{"compound": "anti-Ruddlesden-Popper Ca4Sb2O", "system": "-3% (001) biaxial strain, out-of-plane dimension fixed", "method": "PET-OMat-S (machine-learned potential)", "ΔE vs. the undeformed cell [meV atom⁻¹]": 19.55, "mean in-plane stress (negative in compression) [GPa]": -4.361}
{"compound": "L12 Fe3Ga", "method": "SevenNet-l3i5 (machine-learned potential)", "atomic volume [Å³ per atom]": 12.2, "observed": "volume 12.45 Å³/atom (diffraction)"}
{"compound": "orthorhombic EuClBr", "space_group": "Pnma", "method": "PBE+U", "formation energy from the elements [eV atom⁻¹]": -2.66}
{"compound": "hexagonal Be3In", "space_group": "P-6m2", "method": "PBEsol", "remark": "without LO-TO splitting", "maximum zone-center phonon frequency (no LO-TO splitting) [1/cm]": 598}
{"compound": "cubic FeCoPt2", "space_group": "F-43m", "method": "PBE", "formation energy from the elements [eV atom⁻¹]": 0.03}
{"compound": "tetragonal CoNiAl2", "space_group": "P4/mmm", "system": "at 12 GPa", "method": "r2SCAN", "atomic volume [Å³ per atom]": 10.9}
{"compound": "orthorhombic Fe2CoPt", "space_group": "Cmcm", "method": "LDA", "N(E) within ~0.2 eV of E_F [states/eV per atom]": 0.873, "spin polarisation in the vicinity of the Fermi level [%]": -46.55, "max. atomic spin moment m_s [μB]": 2.684}
{"compound": "AgZn2GaO4", "space_group": "P2/m", "method": "PBEsol", "direction-averaged hole mass m_h (harmonic mean) [mₑ]": 0.594}
{"compound": "cubic dicobalt silicide (Co2Si)", "space_group": "Fm-3m", "method": "PBEsol", "lowest zone-center optical phonon frequency (negative if imaginary) [1/cm]": 243.2}
{"compound": "K2IrMoO6", "space_group": "P4/mmm", "method": "PBE", "N(E) within ~0.2 eV of E_F [states/eV per atom]": 0.399, "spin polarisation in the vicinity of the Fermi level [%]": 9.24, "modulus of rigidity (Hill average) [GPa]": 99.12, "Young's modulus (Voigt–Reuss–Hill average) [GPa]": 249.5, "c11 [GPa]": 314.6, "c12 [GPa]": 127.5}
{"compound": "trigonal In2GaAlSb4", "space_group": "P3m1", "system": "-3.6% (11-20) biaxial strain", "method": "PBE", "atomic volume [Å³ per atom]": 31.8}
{"compound": "monoclinic Hf2ZrTiS8", "space_group": "P2/m", "system": "-2% (001) biaxial strain", "method": "PBE+D3(BJ)", "ΔE vs. the undeformed cell [meV atom⁻¹]": 9.544, "mean in-plane stress (negative in compression) [GPa]": -3.663}
{"compound": "cubic InB3P4", "space_group": "P-43m", "system": "ε_[111] = +0.8%, uniaxial", "method": "GFN1-xTB (tight binding)", "theoretical bandgap [eV]": 0.00}
{"compound": "tetragonal BST50 (BaSrTi2O6)", "space_group": "P4/mmm", "system": "ε_[001] = -0.75%, uniaxial", "method": "PET-OMat-S (machine-learned potential)", "atomic volume [Å³ per atom]": 12.6}
{"compound": "stage-1 rubidium graphite", "system": "ε_[010] = -1.5%, uniaxial", "method": "PET-OMAD-S (machine-learned potential)", "ΔE vs. the undeformed cell [meV atom⁻¹]": 5.569, "uniaxial normal stress (compression negative) [GPa]": -8.883}
{"compound": "trigonal PdNi6Cu2Sn3", "space_group": "P-3m1", "method": "PET-MAD-S 1.6 (machine-learned potential)", "atomic volume [Å³ per atom]": 13.3}
{"compound": "monoclinic ordered Zr0.25Ti0.75O2", "space_group": "Cm", "system": "at 20 GPa", "method": "r2SCAN", "atomic volume [Å³ per atom]": 10.4}
{"compound": "rhombohedral NaLiNb2O6", "space_group": "R3", "system": "ε_[0001] = -1.6%, uniaxial", "method": "PBEsol", "CBM effective mass [mₑ]": 1.21}
{"compound": "Li2NbBiO6", "space_group": "R3", "method": "LAK", "theoretical minimum direct band gap [eV]": 2.232}
{"compound": "CoAg", "space_group": "P-6m2", "system": "-3.6% uniaxial strain along [1-100]", "method": "PBEsol", "net magnetic moment μ [μB/atom]": 0.86}
{"compound": "tetragonal Li2TaNbO6", "space_group": "I4mm", "system": "-0.75% (001) biaxial strain", "method": "PBEsol", "ε_⊥ (normal to the (001) plane) [%]": 0.782}
{"compound": "LuMn5Sn", "space_group": "Pnma", "method": "PBE", "net magnetic moment μ [μB/atom]": 0.37}
{"compound": "PbGeSi", "space_group": "Imma", "system": "on the lattice of SnGeSi", "method": "PBEsol", "N(E) within ~0.2 eV of E_F [states/eV per atom]": 0.198}
{"compound": "tetragonal FeCo2PtNi4", "space_group": "P-4m2", "method": "PBEsol", "atomic volume [Å³ per atom]": 11.2}